DFT results

TiSnAu2Te4 (space group Fmm2); PBEsol; computed energy gap: 0.00 eV
ordered TiMo0.5W0.5Ge2Si2 (space group C222); LAK; computed energy gap: 0.00 eV
PbLi2Na2Sb2 (space group R-3m); HSE06; computed energy gap: 1.11 eV
ordered Sr0.5Ca1.5AuP (space group Cm); PBEsol (remark: doubtful: it relaxed to a cell whose proportions differ from the given one's by over 8%); computed energy gap: 0.27 eV
MnMgP (space group P4/nmm), (100) slab, t_film = 5.6 Å; HSEsol; computed energy gap: 0.00 eV
Ga2S3 (space group Cmc21), sheet, 1 layer; GLLB-SC; computed energy gap: 3.37 eV [expt.: bulk Ga2S3 (Cc): band gap = 3.2 eV]
Hf2Se3 (space group C2/c), (010) slab, t_film = 11.1 Å; HSE06; computed energy gap: 0.00 eV
ZrTi2TaN (space group P4/mmm); PBEsol; computed energy gap: 0.00 eV
Sn (space group P43212); HSE06; computed energy gap: 0.52 eV [expt.: Sn (Fd-3m): band gap = 0 eV (at an unstated temperature)]
ZnCaTeO5 (space group C2/c), (010) slab, t_film = 9.2 Å; HISS+SOC; computed energy gap: 4.24 eV
CuPt4Nb5 (space group P4/mmm), (110) slab, t_film = 7.9 Å; HSE06; computed energy gap: 0.00 eV
CdSiSb2, (110)-cut slab, ca. 9 Å thick, in the ordered crystal's own setting, outermost Sb sites occupied by Bi; HSE06; computed energy gap: 0.61 eV
PdMoHf4 (space group P4/mmm), (110) slab, t_film = 4.7 Å; r²SCAN+D3(BJ); computed energy gap: 0.00 eV
1T-PdSe2 (space group P-3m1), isolated sheet, number of layers: 4; HSE06+D3(BJ); computed energy gap: 0.00 eV [expt.: PdSe2 (puckered pentagonal layered, Pbca): optical gap = 0.9 eV (few layers, film, 5 layers, 300 K, optical absorption)]
Zr4GeSi (space group P4/mcc), (101) surface, 4.1 Å film; HISS; computed energy gap: 0.00 eV
Ga2S5 (space group I4/m); SCAN; computed energy gap: 2.37 eV
Ir2CuPd (space group F222); r2SCAN; computed energy gap: 0.00 eV
AgYSe2 (space group P212121), (001) slab, t_film = 6.8 Å; r2SCAN; computed energy gap: 2.53 eV
ZnAgPO4 (space group I-4); WC; computed energy gap: 1.83 eV
Y4AgAl3, (110) film, about 10 Å thick, with Cd for the outermost Al; HISS; computed energy gap: 0.00 eV
Zr3S5Te (space group P31m), isolated sheet, number of layers: 3; HISS; computed energy gap: 1.76 eV
HgCu2SiTe2S2 (space group Fmm2); PBEsol; computed energy gap: 0.00 eV
BaIrIn2 (space group R3m), (11-20) surface, 4.7 Å film; HSEsol; computed energy gap: 0.00 eV
ordered Ga0.8Al0.2P0.6Sb0.4 (space group Cm); LDA; computed energy gap: 0.47 eV